Simulation summary

ordered RuGe0.25Si0.75 [No. 146] ((11-20)-plane biaxial strain: +3.6%) was studied in optB88-vdW, where its cell volume per atom equals 14 Å^3/atom.
La2RuAlO6 [P4/mmm] (at 6 GPa) was studied in PET-OMAD-S (machine-learned potential), where its cell volume per atom equals 11 Å^3/atom.
Within PET-OMat-S (machine-learned potential), PdHg2Zn [No. 25] ((001)-plane biaxial strain: +1.5%) is found to have a cell volume per atom of 19 Å^3/atom.
Within MACE-MPA-0 (machine-learned potential), Mg3FeTe4 [No. 115] ((110)-plane biaxial strain: +3.6%) is found to have an E_strained − E_unstrained of 10.68 meV atom⁻¹ and an avg. in-plane stress (+ = tension) of 1.436 GPa.
Within r²SCAN, a two-dimensional crystal of ordered ScSbSe0.5S1.5Te is found to have a theoretical band gap Eg of 1.6 eV.
In the lab, Se (P3121) at ambient pressure shows a volume of 26.10 Å³/atom (diffraction). selenium (Se) [No. 152] (P = 4.5 GPa) was studied in GGA-PBE, where its cell volume per atom equals 23 Å^3/atom.
Experimentally, Ge2InSbTe5 (trigonal, P-3m1) has a density of 6.4356 g/cm³ (X-ray density from lattice parameters). Within GGA-PBEsol, Ge2InSbTe5 [No. 8] is found to have a calculated density of 6.430 g/cm3, an avg. NN distance rNN of 2.845 angstrom, a lattice parameter a of 13.24 angstrom, a b lattice parameter of 5.986 angstrom, a unit-cell parameter c of 9.351 angstrom and a conventional unit-cell parameter β of 134.7 °.
Within GGA-PBEsol, ordered Sn0.5Ge0.25Si0.25O2 [No. 82] (remark: doubtful) is found to have a harmonic average of the effective mass of holes over crystal directions of 8.422 mₑ.